K2CdH2Br2 (P4/mmm) by MACE-MPA-0+D3(BJ) (machine-learned potential) -> volume 25 Å3/atom
Ge7Si5 (Cm, No. 8), -3.6% (001) biaxial strain by PBEsol -> volume 21 Å3/atom
chalcopyrite CuInS2 (I-42d), +0.75% uniaxial strain along [110] by CHGNet 0.3.0 (machine-learned potential) -> volume 22 Å3/atom [experiment: unstrained CuInS2 (I-42d): volume 21.04 Å³/atom (diffraction)]
TaNi3 (Pmmn, No. 59) by EAM (force field) -> volume 12 Å3/atom [experiment: volume 12.22 Å³/atom (diffraction)]
ordered Hf0.5Ti0.5O2 (P4/nbm, No. 125) by SevenNet-0 (machine-learned potential) -> volume 11 Å3/atom
TiTaCo6 (P4/mmm, No. 123), +2.4% strain applied along the [100] axis by LDA -> volume 11 Å3/atom
BiAlO3 (R3m), at 7.5 GPa by PET-MAD-S 1.6 (machine-learned potential) -> volume 11 Å3/atom
CdSb2TiS6 (R3, No. 146) by SevenNet-l3i5 (machine-learned potential) -> volume 24 Å3/atom